- Al₃P₂As [Imm2, #44], +2% uniaxial strain along [001], other dimensions held: AM05 calculated bandgap energy 1.38 eV
- PtNi₄CuAl₆ [Pm, #6], +1.5% uniaxial strain along [010]: PET-OMat-S (machine-learned potential) cell volume per atom 12.7 Å3/atom
- Ge₃SiC [R3m, #160], -3% uniaxial strain along [0001]: GFN1-xTB (tight binding) strain-induced change in total energy 8.304 meV per atom, tension-positive uniaxial stress -4.559 GPa
- SiC [P63/mmc], -1% uniaxial strain along [11-20]: r2SCAN density of electronic states g(E) within roughly 0.2 eV on either side of the Fermi level 0.106 states/eV per atom
- La₂WS₆ [R3̄, #148]: optB88-vdW Hill shear modulus 25.32 GPa, Young's modulus (Voigt–Reuss–Hill average) 66.72 GPa, C11 90.57 GPa, C12 44.35 GPa, C13 46.57 GPa, C33 92.84 GPa
- tetragonal WO₃ [P4/nmm, #129], +1.5% biaxial strain in the (001) plane: PET-OMat-S (machine-learned potential) (remark: doubtful) strain-induced change in total energy 11.84 meV per atom, mean in-plane stress σ_∥ (positive = tensile) 8.784 GPa
- Pb₂TiSnO₆ [P4/mmm, #123]: PBE min. optical phonon freq. at Γ (imag. as negative) -204.6 cm-1
- BaAl₂SnO₆ [R3, #146]: PBE0@PBE calculated minimum direct band gap 4.072 eV
- ordered ZnS₀.₅Se₀.₅ [R3m, #160]: LDA cell volume per atom 20.5 Å3/atom
- Ga₂AlP₃ [Cmc2₁, #36], Cmc21 order with 33% unlike pairs: HSE06@PBE calculated minimum direct band gap 2.323 eV
- Eu₃Pd₁₂Ag₈P₆ [Fm3̄m, #225]: PBE+U largest local spin magnetic moment μ_spin 6.740 μ_B
- K₂TeBrF₆ [Fm3̄m, #225], at 2 GPa: r2SCAN a-axis lattice constant 9.508 Å, density 3.089 g/cm3, average nearest-neighbour interatomic distance 2.351 Å, shortest K–neighbor distance in the first coordination shell 3.383 Å, largest K–ligand distance in the first coordination shell 3.383 Å, ΔV/V -8.986 %
- cubic BaSnO₃: PET-OMAD-S (machine-learned potential) bulk elastic modulus 146 GPa [measured: bulk modulus 145.87 GPa (cubic, ceramic, 298 K, about 95% dense, derived from measured E and G)]
- TiLi₂Al [Fm3̄m, #225]: RPBE heat of formation 0.07 eV per atom
- Bi4Sb2Te9 [C2/m], +4.5% biaxial strain in the (001) plane: PBE+D3(BJ) cell volume per atom 34.2 Å3/atom
- KLaTi₂O₆ [P4/mmm, #123]: SevenNet-l3i5 (machine-learned potential) heat of formation -3.06 eV per atom
- P [Cmce], +0.5% biaxial strain in the (010) plane: LDA density of electronic states g(E) within roughly 0.2 eV on either side of the Fermi level 0.049 states/eV per atom, strain-induced change in total energy 0.342 meV per atom, mean in-plane stress σ_∥ (positive = tensile) 0.766 GPa
- ordered Ge₀.₁₂₅Si₀.₈₇₅ [Amm2, #38], -0.5% biaxial strain in the (100) plane: GFN1-xTB (tight binding) (remark: doubtful: the gap is so narrow that the bands may be inverted) harmonic average of the effective mass of holes over crystal directions 0.321 m_e
- InSn [Cmme, #67], -3% biaxial strain in the (100) plane: PBE cell volume per atom 27.6 Å3/atom
- MgHfO₃ [Pnma, #62]: HSE06@PBE calculated bandgap energy 6.29 eV
- wurtzite BAs [P6₃mc, #186], +2% biaxial strain in the (0001) plane, other dimensions held: PBE average nearest-neighbour interatomic distance 2.108 Å, shortest B–neighbor distance in the first coordination shell 2.108 Å, largest B–ligand distance in the first coordination shell 2.114 Å
- Mg₂ZnO₃ [P6̄m2, #187], +1.2% uniaxial strain along [1-100]: PBEsol calculated bandgap energy 1.87 eV
- MgPbO₃ [R3c, #161]: r2SCAN+rVV10 heat of formation -1.85 eV per atom
- Li2TaOsS6 [R3]: LDA (remark: doubtful: it includes the strain energy of another functional's geometry) heat of formation -0.80 eV per atom
- ordered CuS₀.₅Se₀.₅ [P3m1, #156]: revPBE+D3(BJ) density of electronic states g(E) within roughly 0.2 eV on either side of the Fermi level 0.813 states/eV per atom, Fermi velocity averaged over the Fermi surface 4.074 10⁵ m/s
- HfZrTaNb₂N₅ [Imm2, #44]: r2SCAN largest N–ligand distance in the first coordination shell 2.319 Å
- Zr5C2N3 [C2/m]: r2SCAN+rVV10 density of electronic states g(E) within roughly 0.2 eV on either side of the Fermi level 0.266 states/eV per atom
- RuCo₂NiSi₄ [R3̄m, #166]: r2SCAN (remark: doubtful: it includes the strain energy of another functional's geometry) heat of formation -0.33 eV per atom
- rutile HfO₂: PBEsol a-axis lattice constant 4.839 Å, cell length c 3.215 Å, density 9.286 g/cm3, average nearest-neighbour interatomic distance 2.087 Å [measured: HfO2 (phase not stated): density 10.108 g/cm³ (X-ray diffraction)]
- ordered In₀.₅Sc₀.₅N [P3m1, #156], at 3 GPa: MACE-MPA-0 (machine-learned potential) cell volume per atom 14.8 Å3/atom
- Li₃Al₂ [R3̄m, #166], +1.2% biaxial strain in the (11-20) plane: r2SCAN a-axis lattice constant 4.478 Å, cell length c 14.29 Å, density 1.511 g/cm3, average nearest-neighbour interatomic distance 2.729 Å, shortest Al–neighbor distance in the first coordination shell 2.702 Å, largest Al–ligand distance in the first coordination shell 3.253 Å [measured: unstrained Li3Al2 (R-3m): a = 4.508, c = 14.259 Å]
- InB₂P₃ [R3, #146], +1% biaxial strain in the (11-20) plane: HSE06@PBE calculated bandgap energy 1.06 eV